First-principles data

compound & symmetry & system & functional & remark & result & observed \\
\hline
hexagonal Cu₂Ag & P6₃/mmc, no. 194 & - & PBEsol+D3(BJ) & - & volume 13 Å3/atom & - \\
orthorhombic FeNO₂F₆ & Cmmm, no. 65 & at p = 6 GPa & PBEsol+SOC & - & magnetic moment per atom 0.3 μ_B/atom & - \\
cubic ZrCa₆Se₈ & Fm-3m, no. 225 & - & PET-OMAD-S (machine-learned potential) & - & K0 44 GPa & - \\
SrMgS2O8 & P-3m1 & - & DFT (PBEsol) & - & K0 72 GPa & - \\
IrPtNi2Si2 & P4mm & - & HSE06 hybrid DFT & - & theoretical band gap 0.0 eV & - \\
tetragonal AlCuCa & I4/mmm, no. 139 & - & r2SCAN meta-GGA & - & formation energy -0.3 eV per atom & - \\
cubic ZrLa₃O & Pm-3m, no. 221 & - & AM05 & - & D(E) averaged from about 0.2 eV below to about 0.2 eV above EF 1.015 states/eV per atom; isotropic shear modulus μ (Hill approximation) 32.54 GPa; Young's modulus (Voigt–Reuss–Hill average) 84.02 GPa; elastic stiffness coefficient c11 102.9 GPa; elastic stiffness coefficient c12 49.15 GPa; elastic stiffness coefficient c44 36.96 GPa & - \\
Ga3Al2BN6 & P3m1 & - & DFT (PBEsol) & without LO-TO splitting & top zone-centre optical mode 1119 cm-1 & - \\
triclinic SrB₂ZrS₃O₃ & P1, no. 1 & - & r2SCAN meta-GGA & - & formation energy -2.2 eV per atom & - \\
antifluorite lithium telluride & - & biaxially strained by -1.5% in the (001) plane & LC-ωPBE & - & volume 22 Å3/atom & unstrained Li2Te (Fm-3m): volume 22.93 Å³/atom (diffraction) \\
orthorhombic MgHgCd₂Te₄ & Pmm2, no. 25 & - & DFT-LDA & - & volume 33 Å3/atom & - \\
trigonal AlPSnS & P3m1, no. 156 & - & HSE06+D3 & - & lowest q = 0 optical phonon frequency ν_opt (minus sign if imaginary) 72.94 cm-1 & - \\
monoclinic Al₄Sc₃YSi₄ & Cm, no. 8 & - & r2SCAN meta-GGA & - & volume 18 Å3/atom & - \\
Nb2W4Mo3 & P-3m1 & - & PET-OMAD-S (machine-learned potential) & - & formation energy 0.0 eV per atom & - \\
tetragonal BiLiOSe & P4/nmm, no. 129 & biaxially strained by -0.75% in the (001) plane & M06 & - & theoretical Eg^dir 3.189 eV & - \\
Li2LaAlO4 & I-42m & +2.4% biaxial strain in the (110) plane, other dimensions held & r2SCAN meta-GGA & - & lowest q = 0 optical phonon frequency ν_opt (minus sign if imaginary) 148.9 cm-1; ε∞ (isotropic average) 3.517; direction-averaged n(0) 1.875 & - \\